According to r²SCAN+D3(BJ), trigonal C6H16ClN (P31c) has a length of lattice vector a of 8.161 angstrom, a ρ_calc of 1.146 g/cm^3, an average nearest-neighbor distance ⟨d_NN⟩ of 1.126 angstrom, a shortest bond length from Cl to its first coordination sphere of 2.032 angstrom and a maximum distance from Cl to its first-shell neighbors of 2.032 angstrom. Experimentally, it has a = 8.254, c = 6.996 Å (120 K, diffraction).
At the PBEsol level, Co2Ni3Pd3 (P2/m) (+1% uniaxial strain along [010]) shows a length of lattice vector a of 4.381 angstrom, a cell parameter along the b axis of 2.639 angstrom, a unit cell dimension c of 8.599 angstrom, a ρ_calc of 10.49 g/cm^3, an average nearest-neighbor distance ⟨d_NN⟩ of 2.513 angstrom and a shortest bond length from Ni to its first coordination sphere of 2.480 angstrom.
According to r2SCAN, cubic Mo6IrRh (Pm-3) has a length of lattice vector a of 4.961 angstrom, a ρ_calc of 11.84 g/cm^3 and an average nearest-neighbor distance ⟨d_NN⟩ of 2.553 angstrom.
At the HSE06 level, high-temperature tetragonal NbPO5 shows a length of lattice vector a of 6.412 angstrom, a unit cell dimension c of 4.130 angstrom, a ρ_calc of 3.988 g/cm^3 and an average nearest-neighbor distance ⟨d_NN⟩ of 1.584 angstrom.
According to r²SCAN+D3(BJ), rhombohedral BaPbI (R-3m) has a length of lattice vector a of 4.959 angstrom, a unit cell dimension c of 36.97 angstrom, a ρ_calc of 5.966 g/cm^3 and an average nearest-neighbor distance ⟨d_NN⟩ of 3.317 angstrom.
At the r²SCAN+D3(BJ) level, tetragonal Na4SrTe2F2 (P4/mmm) (at p = 2 GPa) shows a length of lattice vector a of 4.488 angstrom, a unit cell dimension c of 11.46 angstrom, a ρ_calc of 3.401 g/cm^3, an average nearest-neighbor distance ⟨d_NN⟩ of 2.558 angstrom, a shortest bond length from Sr to its first coordination sphere of 3.173 angstrom and a maximum distance from Sr to its first-shell neighbors of 3.173 angstrom.
According to HSE06, rhombohedral Ca4MgTe5 (R-3m) (at p = 3 GPa) has a length of lattice vector a of 4.350 angstrom, a unit cell dimension c of 53.48 angstrom, a ρ_calc of 4.675 g/cm^3, an average nearest-neighbor distance ⟨d_NN⟩ of 3.063 angstrom, a shortest bond length from Te to its first coordination sphere of 2.964 angstrom and a maximum distance from Te to its first-shell neighbors of 3.125 angstrom.
At the r2SCAN level, orthorhombic LuNiO3 shows a length of lattice vector a of 5.490 angstrom, a cell parameter along the b axis of 7.298 angstrom, a unit cell dimension c of 5.085 angstrom, a ρ_calc of 9.182 g/cm^3, an average nearest-neighbor distance ⟨d_NN⟩ of 1.978 angstrom and a shortest bond length from Ni to its first coordination sphere of 1.919 angstrom.
At the r2SCAN level, Pd5AuIn4 (P4/mmm) shows a length of lattice vector a of 3.268 angstrom, a unit cell dimension c of 16.15 angstrom, a ρ_calc of 11.44 g/cm^3, an average nearest-neighbor distance ⟨d_NN⟩ of 2.803 angstrom, a shortest bond length from Pd to its first coordination sphere of 2.756 angstrom and a maximum distance from Pd to its first-shell neighbors of 3.291 angstrom.
According to r2SCAN, monoclinic InBiS2 (C2/m) has a length of lattice vector a of 17.02 angstrom, a cell parameter along the b axis of 3.764 angstrom, a unit cell dimension c of 6.535 angstrom, a ρ_calc of 6.202 g/cm^3, an average nearest-neighbor distance ⟨d_NN⟩ of 2.642 angstrom and a lattice parameter β (conventional cell) of 97.11 deg.
At the r2SCAN level, tetragonal V4W3 (I4/mmm) shows a length of lattice vector a of 3.076 angstrom, a unit cell dimension c of 21.31 angstrom, a ρ_calc of 12.44 g/cm^3, an average nearest-neighbor distance ⟨d_NN⟩ of 2.642 angstrom, a shortest bond length from W to its first coordination sphere of 2.651 angstrom and a maximum distance from W to its first-shell neighbors of 3.133 angstrom.
According to r2SCAN, orthorhombic Ag2InBi3 (Amm2) (under biaxial strain of +1.5% in the (001) plane) has a length of lattice vector a of 3.498 angstrom, a cell parameter along the b axis of 5.172 angstrom, a unit cell dimension c of 17.84 angstrom, a ρ_calc of 9.852 g/cm^3, an average nearest-neighbor distance ⟨d_NN⟩ of 2.999 angstrom and a shortest bond length from Bi to its first coordination sphere of 3.015 angstrom.
According to PBEsol, monoclinic Co3PdNi4 (C2/m) has a length of lattice vector a of 7.942 angstrom, a cell parameter along the b axis of 3.499 angstrom, a unit cell dimension c of 7.025 angstrom, a ρ_calc of 9.808 g/cm^3, an average nearest-neighbor distance ⟨d_NN⟩ of 2.432 angstrom and a lattice parameter β (conventional cell) of 116.0 deg.
According to r2SCAN, MoPt4Ni3 (I4/mmm) (at 3 GPa) has a length of lattice vector a of 3.825 angstrom, a unit cell dimension c of 14.68 angstrom, a ρ_calc of 16.28 g/cm^3, an average nearest-neighbor distance ⟨d_NN⟩ of 2.625 angstrom, a shortest bond length from Pt to its first coordination sphere of 2.611 angstrom and a maximum distance from Pt to its first-shell neighbors of 2.704 angstrom.
At the PBEsol level, rhombohedral Cr3GaTiSe8 (R3m) (magnetic configuration: parallel) shows a length of lattice vector a of 7.296 angstrom, a unit cell dimension c of 17.58 angstrom, a ρ_calc of 5.566 g/cm^3 and an average nearest-neighbor distance ⟨d_NN⟩ of 2.431 angstrom.
At the HSE06+D3 level, triclinic BiSbSe4 (P-1) shows a length of lattice vector a of 5.995 angstrom, a cell parameter along the b axis of 8.148 angstrom, a unit cell dimension c of 8.405 angstrom, a ρ_calc of 6.166 g/cm^3 and an average nearest-neighbor distance ⟨d_NN⟩ of 2.533 angstrom.